DFT results

compound; space group; system; theory; remark; result; measured
ZnMn2CrO6; R3; +0.75% biaxial strain in the (0001) plane; PBEsol; -; "largest spin moment on one atom 3.119 μB; energy relative to the unstrained cell 0.910 meV/atom; mean in-plane stress, positive in tension 2.296 GPa"; -
Mo2SnSe6; Cm; -; r²SCAN+D3(BJ); -; "shortest distance from Mo to its first shell of neighbours 2.488 Å; longest distance from Mo to its first shell of neighbours 2.590 Å"; -
MnCo2Ni9; P4/mmm; -; r2SCAN; -; bulk modulus 205 GPa; -
Pb2SnHgTe4; P2/m; -; MS1; -; density of states within about 0.2 eV of the Fermi level 0.269 states/eV per atom; -
beta-BeO; -; +2% biaxial strain in the (100) plane; HSE06; -; calculated band gap 8.89 eV; unstrained BeO (wurtzite, P63mc): band gap = 10.6 eV
VNi4S4; I-42m; -; PET-OMat-S (machine-learned potential); -; volume 15.3 Å³ per atom; -
ordered Hf0.5Zr0.5NiGe; Pmn2_1; -; r2SCAN; -; volume 15.3 Å³ per atom; -
YScO3; Pnma; -1% uniaxial strain along [001]; PET-OMAD-S (machine-learned potential); -; volume 12.0 Å³ per atom; -
La2Y3ScO9; P3m1; -; HSE06; -; calculated smallest direct gap 5.067 eV; -
Pb2MgSSe2; I4mm; -; PET-OMAD-S (machine-learned potential); -; energy of formation -0.74 eV per atom; -
W4Mo3; R-3m; +1.2% biaxial strain in the (0001) plane; r2SCAN; -; volume 16.0 Å³ per atom; -
YAlGeO5; Pbam; -; r2SCAN; doubtful; hole mass (harmonic mean over directions) 1.739 m_e; -
Sc4Zr2Al2SiC; I4/mmm; -1.2% uniaxial strain along [100]; PBEsol; -; volume 20.4 Å³ per atom; -
SnO2; Fd-3m; +3% shear strain between [110] and [001]; PET-OMat-S (machine-learned potential); -; "energy relative to the unstrained cell 2.825 meV/atom; shear stress 1.871 GPa"; -
HgMoO4; P2/c; -; DD-r²SCANH; -; "onset of strong absorption (10 per μm) 3.799 eV; reflectance at 589 nm 18.49 %; refractive index at 589 nm 2.509; extinction coefficient at 589 nm 0.000; refractive index at 193 nm 1.941; extinction coefficient at 193 nm 1.560"; -
MnRu4CuGa2; P4/mmm; -; PBEsol; -; "density of states within about 0.2 eV of the Fermi level 0.971 states/eV per atom; spin polarisation near the Fermi level 6.17 %; largest spin moment on one atom 2.511 μB; orbital moment of the most magnetic element 0.031 μB"; -
NaBaTeF; P4/nmm; -; rSCAN; -; calculated band gap 3.14 eV; -
UReB3; P6_3/mmc; +2.4% biaxial strain in the (0001) plane; mBEEF; -; "density of states within about 0.2 eV of the Fermi level 0.777 states/eV per atom; energy relative to the unstrained cell 25.07 meV/atom; mean in-plane stress, positive in tension 14.62 GPa"; -
MnCo2Al; Fm-3m; -1.6% biaxial strain in the (110) plane; r2SCAN; -; net moment 1.02 μB per atom; unstrained MnCo2Al (Fm-3m): saturation moment per atom = 1 μB
ordered AuCNSe0.5S0.5; Pm; -; HSE06; -; calculated band gap 2.84 eV; -
Zr4B2SbS; P-6m2; -; SevenNet-l3i5 (machine-learned potential); without LO-TO splitting; top optical phonon 509 cm⁻¹; -
Fe7Ni; Pmmm; -0.75% biaxial strain in the (001) plane; HSE06; -; net moment 2.65 μB per atom; -
LuZr4In; Cmmm; -; HSE06; -; lowest optical phonon at the zone centre (negative if imaginary) 76.85 cm⁻¹; -
NiCo6Al; P4/mmm; -; PBEsol; -; volume 10.7 Å³ per atom; -
Nb6NiAg; Pm-3; -; PBEsol; -; "Poisson's ratio (Hill average) 0.322; longitudinal speed of sound in a polycrystal 5.676 km/s; transverse speed of sound in a polycrystal 2.911 km/s; elastic Debye temperature 380.2 K"; -
Ca6SO2I6; P-31m; -; SevenNet-l3i5+D3(BJ) (machine-learned potential); -; volume 27.9 Å³ per atom; -
Hg3Zn4Te7; Cm; -; Stillinger-Weber (force field); -; volume 30.5 Å³ per atom; -
RuPt4Ni3; I4/mmm; -; PBEsol; -; volume 13.2 Å³ per atom; -
TiCr2S6; C2/m; +0.75% uniaxial strain along [010]; TASK; -; calculated band gap 0.00 eV; -
Sr3WO6; C2/m; +1% biaxial strain in the (010) plane; HSE06; -; "calculated smallest direct gap 4.620 eV; hole mass (harmonic mean over directions) 2.330 m_e; energy relative to the unstrained cell 1.792 meV/atom; mean in-plane stress, positive in tension 2.083 GPa"; -
Sr2ScPt4Ga3; P-4m2; -; r2SCAN; -; energy of formation -1.00 eV per atom; -
Fe5Ga; P4/mmm; -; r²SCAN+rVV10; -; volume 11.9 Å³ per atom; -